DFT results

crystal & symmetry & functional & result & measured \\
\hline
Mg10Si3O18H4 & #34 & vdW-DF-cx & isotropic shear modulus 92.0 GPa; polycrystalline Young's modulus E 227 GPa; polycrystalline Poisson's ratio ν 0.231; single-crystal elastic constant C11 262 GPa; single-crystal elastic constant C12 64.5 GPa; single-crystal elastic constant C13 88.1 GPa & Mg10Si3O18H4 (superhydrous B, Pnnm): shear modulus = 96.99 GPa (Hill average of single-crystal elastic constants), Poisson's ratio = 0.24 (Hill average of single-crystal elastic constants) \\
skutterudite Fe4CeP12 & - & r²SCAN+rVV10 & isotropic shear modulus 148 GPa; polycrystalline Young's modulus E 344 GPa; polycrystalline Poisson's ratio ν 0.167; single-crystal elastic constant C11 383 GPa; single-crystal elastic constant C12 67.6 GPa; single-crystal elastic constant C13 67.6 GPa & - \\
rock-salt CrN & #225 & AM05 & isotropic shear modulus 181 GPa; polycrystalline Young's modulus E 447 GPa; polycrystalline Poisson's ratio ν 0.233 & Young's modulus = 400 GPa (298 K); CrN (Fm-3m): Poisson's ratio = 0.22 (film) \\
fluorite CdF2 & - & DFT (PBE) & isotropic shear modulus 26.5 GPa; polycrystalline Young's modulus E 72.5 GPa; polycrystalline Poisson's ratio ν 0.371; single-crystal elastic constant C11 164 GPa; single-crystal elastic constant C12 58.4 GPa; single-crystal elastic constant C13 58.4 GPa & shear modulus = 33 GPa, Poisson's ratio = 0.36 (fluorite, 295 K, Hill average of single-crystal constants, ultrasonic pulse), C11 = 182.7 GPa, C12 = 66.74 GPa (fluorite, single crystal, 300 K, ultrasonic) \\
scheelite-type CaMoO4 & I41/a & RPBE & isotropic shear modulus 27.7 GPa; polycrystalline Young's modulus E 72.2 GPa; polycrystalline Poisson's ratio ν 0.302; single-crystal elastic constant C11 110 GPa; single-crystal elastic constant C12 38.5 GPa; single-crystal elastic constant C13 40.9 GPa & shear modulus = 39.84 GPa (293 K, Hill average from single-crystal elastic constants), Young's modulus = 103 GPa, Poisson's ratio = 0.286 (tetragonal, single crystal, 298 K, Hill average of single-crystal constants, adiabatic, ultrasonic pulse), C11 = 144.7 GPa (tetragonal, single crystal, 298 K), C12 = 66.4 GPa (single crystal), C13 = 44.8 GPa (single crystal, 293 K) \\
perovskite YTiO3 & Pnma & SCAN & isotropic shear modulus 84.4 GPa; polycrystalline Young's modulus E 221 GPa; polycrystalline Poisson's ratio ν 0.311; single-crystal elastic constant C11 322 GPa; single-crystal elastic constant C12 155 GPa; single-crystal elastic constant C13 166 GPa & - \\
α-Bi & - & r²SCANh & isotropic shear modulus 14.5 GPa; polycrystalline Young's modulus E 37.3 GPa; polycrystalline Poisson's ratio ν 0.287; single-crystal elastic constant C11 74.3 GPa; single-crystal elastic constant C12 25.5 GPa; single-crystal elastic constant C13 20.2 GPa & shear modulus = 12.4 GPa (rhombohedral), Young's modulus = 31.7 GPa (in tension), Poisson's ratio = 0.33 (isotropic), C11 = 63.7 GPa (single crystal, 295 K), C12 = 24.7 GPa (single crystal, 301 K, adiabatic), C13 = 24.5 GPa (301 K) \\
YAG (Al5Y3O12) & #230 & PBE+D3 & isotropic shear modulus 106 GPa; polycrystalline Young's modulus E 264 GPa; polycrystalline Poisson's ratio ν 0.250; single-crystal elastic constant C11 315 GPa; single-crystal elastic constant C12 107 GPa; single-crystal elastic constant C13 107 GPa & shear modulus = 115.7 GPa (ceramic), Young's modulus = 283.6 GPa (ceramic), Poisson's ratio = 0.25 (single crystal), C11 = 334 GPa (garnet, single crystal, 300 K), C12 = 111 GPa (single crystal, 300 K) \\
Si2ON2 & Cmc21 & revTPSS & isotropic shear modulus 94.1 GPa; polycrystalline Young's modulus E 226 GPa; polycrystalline Poisson's ratio ν 0.202; single-crystal elastic constant C11 303 GPa; single-crystal elastic constant C12 75.0 GPa; single-crystal elastic constant C13 46.0 GPa & shear modulus = 100 GPa (ceramic, extrapolated to zero porosity, MgO additive, ultrasonic phase comparison), Young's modulus = 222 GPa (ceramic, hot pressed with 5 wt% MgO, 99% dense), Poisson's ratio = 0.2 (ceramic, hot-pressed) \\
MnBi2Te4 & #166 & vdW-DF-cx & isotropic shear modulus 20.7 GPa; polycrystalline Young's modulus E 52.3 GPa; polycrystalline Poisson's ratio ν 0.264; single-crystal elastic constant C11 69.9 GPa; single-crystal elastic constant C12 23.0 GPa; single-crystal elastic constant C13 26.2 GPa & - \\
BaV2O6·H2O & P212121 & rev-vdW-DF2 & isotropic shear modulus 17.7 GPa; polycrystalline Young's modulus E 45.5 GPa; polycrystalline Poisson's ratio ν 0.282; single-crystal elastic constant C11 62.6 GPa; single-crystal elastic constant C12 30.8 GPa; single-crystal elastic constant C13 24.4 GPa & - \\
zinc-blende CdTe & F-43m & optB88-vdW & isotropic shear modulus 12.4 GPa; polycrystalline Young's modulus E 33.4 GPa; polycrystalline Poisson's ratio ν 0.351; single-crystal elastic constant C11 47.2 GPa; single-crystal elastic constant C12 32.6 GPa; single-crystal elastic constant C13 32.6 GPa & shear modulus = 14.2 GPa, Young's modulus = 36.5 GPa (polycrystal, 298 K, hot-pressed), Poisson's ratio = 0.4, C11 = 53.3 GPa (cubic, single crystal, 300 K, ultrasonic or resonance frequency), C12 = 36.81 GPa (zincblende, 298 K) \\
ilmenite TiFeO3 & #148 & r²SCANh & isotropic shear modulus 70.4 GPa; polycrystalline Young's modulus E 188 GPa; polycrystalline Poisson's ratio ν 0.337; single-crystal elastic constant C11 327 GPa; single-crystal elastic constant C12 173 GPa; single-crystal elastic constant C13 125 GPa & - \\
zircon-type HoPO4 & - & r²SCANh & isotropic shear modulus 71.7 GPa; polycrystalline Young's modulus E 187 GPa; polycrystalline Poisson's ratio ν 0.307; single-crystal elastic constant C11 305 GPa; single-crystal elastic constant C12 33.1 GPa; single-crystal elastic constant C13 106 GPa & Young's modulus = 170 GPa (polycrystal, 98% dense), Poisson's ratio = 0.299 (polycrystal, 98% dense) \\
orthorhombic perovskite ScNdO3 & - & r²SCAN0 & isotropic shear modulus 94.4 GPa; polycrystalline Young's modulus E 242 GPa; polycrystalline Poisson's ratio ν 0.280; single-crystal elastic constant C11 304 GPa; single-crystal elastic constant C12 121 GPa; single-crystal elastic constant C13 136 GPa & - \\
rock-salt YbS & #225 & HSE06 hybrid DFT & isotropic shear modulus 44.8 GPa; polycrystalline Young's modulus E 107 GPa; polycrystalline Poisson's ratio ν 0.192; single-crystal elastic constant C11 140 GPa; single-crystal elastic constant C12 16.5 GPa; single-crystal elastic constant C13 16.5 GPa & - \\
rock-salt BaS & #225 & MS2 & isotropic shear modulus 26.1 GPa; polycrystalline Young's modulus E 65.7 GPa; polycrystalline Poisson's ratio ν 0.257; single-crystal elastic constant C11 99.7 GPa; single-crystal elastic constant C12 17.7 GPa; single-crystal elastic constant C13 17.7 GPa & - \\
alpha-quartz-type GaAsO4 & P3121 & PBE0 & isotropic shear modulus 24.2 GPa; polycrystalline Young's modulus E 58.8 GPa; polycrystalline Poisson's ratio ν 0.217; single-crystal elastic constant C11 54.6 GPa; single-crystal elastic constant C12 18.2 GPa; single-crystal elastic constant C13 21.5 GPa & C11 = 59.32 GPa (single crystal, Brillouin spectroscopy), C12 = 21.1 GPa (single crystal, Brillouin spectroscopy) \\
NaCl-type KI & - & r2SCAN meta-GGA & isotropic shear modulus 6.64 GPa; polycrystalline Young's modulus E 16.9 GPa; polycrystalline Poisson's ratio ν 0.273; single-crystal elastic constant C11 30.4 GPa; single-crystal elastic constant C12 3.4 GPa; single-crystal elastic constant C13 3.4 GPa & shear modulus = 5.91 GPa (rock salt, single crystal, 300 K, Hill average of single-crystal constants, ultrasonic pulse), Young's modulus = 14 GPa, Poisson's ratio = 0.29 (NaCl structure, polycrystal, 298 K, Voigt-Reuss-Hill average of single-crystal constants, from single-crystal elastic constants), C11 = 26.7 GPa (adiabatic), C12 = 4.3 GPa (adiabatic) \\
rutile TiO2 & P42/mnm & DFT (PBE) & isotropic shear modulus 110 GPa; polycrystalline Young's modulus E 279 GPa; polycrystalline Poisson's ratio ν 0.276; single-crystal elastic constant C11 258 GPa; single-crystal elastic constant C12 168 GPa; single-crystal elastic constant C13 148 GPa & shear modulus = 111.5 GPa (polycrystal, 298 K, density 4250 kg/m3, read from graph), Young's modulus = 290 GPa (rutile), Poisson's ratio = 0.28 (rutile), C11 = 271.43 GPa (rutile, single crystal, 298 K), C12 = 177.96 GPa (rutile, single crystal, 298 K), C13 = 147 GPa (rutile, single crystal) \\
2H-MoSe2 & - & HSEsol & isotropic shear modulus 31.9 GPa; polycrystalline Young's modulus E 75.6 GPa; polycrystalline Poisson's ratio ν 0.186; single-crystal elastic constant C11 200 GPa; single-crystal elastic constant C12 45.6 GPa; single-crystal elastic constant C13 5.8 GPa & C11 = 191 GPa (single crystal, micro-Brillouin light scattering), C12 = 49 GPa (single crystal, micro-Brillouin light scattering) \\
α-As2Te3 & C2/m & DFT (PBE) & isotropic shear modulus 11.0 GPa; polycrystalline Young's modulus E 26.4 GPa; polycrystalline Poisson's ratio ν 0.195; single-crystal elastic constant C11 14.2 GPa; single-crystal elastic constant C12 4.5 GPa; single-crystal elastic constant C13 1.5 GPa & - \\
TiOCl & #59 & r²SCAN+D3 & isotropic shear modulus 27.8 GPa; polycrystalline Young's modulus E 68.2 GPa; polycrystalline Poisson's ratio ν 0.226; single-crystal elastic constant C11 85.6 GPa; single-crystal elastic constant C12 28.7 GPa; single-crystal elastic constant C13 19.2 GPa & - \\
spinel Ga2ZnO4 & - & AM05 & isotropic shear modulus 82.2 GPa; polycrystalline Young's modulus E 214 GPa; polycrystalline Poisson's ratio ν 0.304; single-crystal elastic constant C11 252 GPa; single-crystal elastic constant C12 147 GPa; single-crystal elastic constant C13 147 GPa & Young's modulus = 227 GPa (polycrystal) \\
LiGaO2 & Pna21 & r²SCAN0 & isotropic shear modulus 53.8 GPa; polycrystalline Young's modulus E 137 GPa; polycrystalline Poisson's ratio ν 0.272; single-crystal elastic constant C11 193 GPa; single-crystal elastic constant C12 76.2 GPa; single-crystal elastic constant C13 59.8 GPa & - \\
MnHoO3 & #185 & r²SCAN+rVV10 & isotropic shear modulus 79.1 GPa; polycrystalline Young's modulus E 207 GPa; polycrystalline Poisson's ratio ν 0.307; single-crystal elastic constant C11 240 GPa; single-crystal elastic constant C12 124 GPa; single-crystal elastic constant C13 139 GPa & - \\
LuMnO3 & P63cm & r²SCAN0 & isotropic shear modulus 88.1 GPa; polycrystalline Young's modulus E 229 GPa; polycrystalline Poisson's ratio ν 0.297; single-crystal elastic constant C11 259 GPa; single-crystal elastic constant C12 132 GPa; single-crystal elastic constant C13 139 GPa & - \\
Cs2AgBiCl6 double perovskite & Fm-3m & revTPSS & isotropic shear modulus 8.97 GPa; polycrystalline Young's modulus E 24.1 GPa; polycrystalline Poisson's ratio ν 0.340; single-crystal elastic constant C11 40.6 GPa; single-crystal elastic constant C12 17.3 GPa; single-crystal elastic constant C13 17.3 GPa & C11 = 42.8 GPa (single crystal, 293 K, Brillouin light scattering), C12 = 21.2 GPa (single crystal, 293 K, Brillouin light scattering) \\
L12-ordered Pt3Co & - & r2SCAN meta-GGA & isotropic shear modulus 96.4 GPa; polycrystalline Young's modulus E 255 GPa; polycrystalline Poisson's ratio ν 0.325; single-crystal elastic constant C11 339 GPa; single-crystal elastic constant C12 196 GPa; single-crystal elastic constant C13 196 GPa & C11 = 297 GPa (L12 ordered (Cu3Au type), single crystal, 300 K, inelastic neutron scattering) \\
LiN3 & #12 & optB86b-vdW & isotropic shear modulus 14.8 GPa; polycrystalline Young's modulus E 39.3 GPa; polycrystalline Poisson's ratio ν 0.329; single-crystal elastic constant C11 70.9 GPa; single-crystal elastic constant C12 19.8 GPa; single-crystal elastic constant C13 14.9 GPa & - \\
skutterudite IrAs3 & - & DFT (PBE) & isotropic shear modulus 84.5 GPa; polycrystalline Young's modulus E 208 GPa; polycrystalline Poisson's ratio ν 0.232; single-crystal elastic constant C11 252 GPa; single-crystal elastic constant C12 68.2 GPa; single-crystal elastic constant C13 68.2 GPa & - \\
CrLiGe2O6 & #14 & optB88-vdW & isotropic shear modulus 57.5 GPa; polycrystalline Young's modulus E 146 GPa; polycrystalline Poisson's ratio ν 0.270; single-crystal elastic constant C11 191 GPa; single-crystal elastic constant C12 83.1 GPa; single-crystal elastic constant C13 70.2 GPa & - \\